First-principles data

Q: What does DFT-PBEsol give for SnPbGe₃Si₃ in Pm (+2% equibiaxial strain in (001))?
A: The volume is 25.5 Å³/atom.

Q: What does vdW-DF3-opt2 give for PbSc₂SnO₆ in R3?
A: The volume is 13.1 Å³/atom.

Task: estimate the SevenNet-0 (machine-learned potential) result for Y₃Lu₅O₄ in C2.
Answer: volume 19.1 Å³/atom

Task: estimate the hybrid DFT (HSE06) result for PtSi in Pm3̄m.
Answer: volume 14.2 Å³/atom
When PtSi (Pnma) is measured, the volume is 14.95 Å³/atom (diffraction).

Task: estimate the DFT (LDA) result for SiN₂ in Pa3̄.
Answer: volume 7.2 Å³/atom

Task: estimate the DFT-PBEsol result for B1 LaP.
Answer: volume 26.7 Å³/atom
As measured, LaP (Fm-3m) has a volume of 27.18 Å³/atom (diffraction).

Task: estimate the GFN1-xTB (tight binding) result for Pt.
Answer: volume 17.3 Å³/atom
Experimentally, it has a volume of 15.09 Å³/atom (diffraction).

Task: estimate the DFT-PBEsol result for LaCuP in P63/mmc.
Answer: volume 19.3 Å³/atom

Task: estimate the GFN1-xTB (tight binding) result for GaAl₂As₃ in C222.
Answer: volume 22.4 Å³/atom

Q: What does DFT (r2SCAN) give for V₅Cr in P4/mmm?
A: The volume is 12.9 Å³/atom.

Task: estimate the DFT-PBEsol result for NaRhS₂ in R3̄m.
Answer: volume 17.3 Å³/atom

Q: What does hybrid DFT (HSE06) give for rhombohedral BaBiO3 in R-3 (+1.6% uniaxial strain along [0001])?
A: The volume is 16.5 Å³/atom.
In experiments on unstrained BaBiO3 (R-3), the volume is 16.58 Å³/atom (diffraction).

Q: What does DFT-PBEsol give for CsHgSb in R3m?
A: The volume is 41.5 Å³/atom.

Q: What does rev-vdW-DF2 give for RbTlCuAuI₄ in C2 (uniaxial strain ∥ [100]: -1%)?
A: The volume is 38.7 Å³/atom.

Q: What does DFT (r2SCAN) give for RhVO₄ in I4₁md?
A: The volume is 10.1 Å³/atom.

Task: estimate the SevenNet-l3i5 (machine-learned potential) result for ordered Sn₀.₅Si₀.₅O₂ in Cmmm (-1.5% equibiaxial strain in (001)).
Answer: volume 10.0 Å³/atom

Task: estimate the DFT (r2SCAN) result for HfIrCuSn in I4̄m2.
Answer: volume 16.7 Å³/atom

Task: estimate the DFT (r2SCAN) result for wurtzite CdS in P63mc.
Answer: volume 25.5 Å³/atom
In the lab, it shows a volume of 25.12 Å³/atom (diffraction).

Q: What does OFR2 give for TaFe₄Pd in F4̄3m?
A: The volume is 12.4 Å³/atom.

Task: estimate the mBEEF result for 2H-ScCuO₂ (at 7.5 GPa).
Answer: volume 12.5 Å³/atom
When ScCuO2 (P63/mmc) at ambient pressure is measured, the volume is 12.77 Å³/atom (100 K, diffraction).

Q: What does DFT (r2SCAN) give for WTi₄C₅ in P6̄m2?
A: The volume is 10.7 Å³/atom.

Task: estimate the hybrid DFT (HSE06) result for EuAgTeF in P4/nmm.
Answer: volume 22.8 Å³/atom

Task: estimate the DFT (r2SCAN) result for SnHgS₂ in P3m1 (uniaxial strain ∥ [112̄0]: +1.5%).
Answer: volume 28.3 Å³/atom

Q: What does rev-vdW-DF2 give for ScInZnSe₃ in Cmcm (+2% equibiaxial strain in (010))?
A: The volume is 24.8 Å³/atom.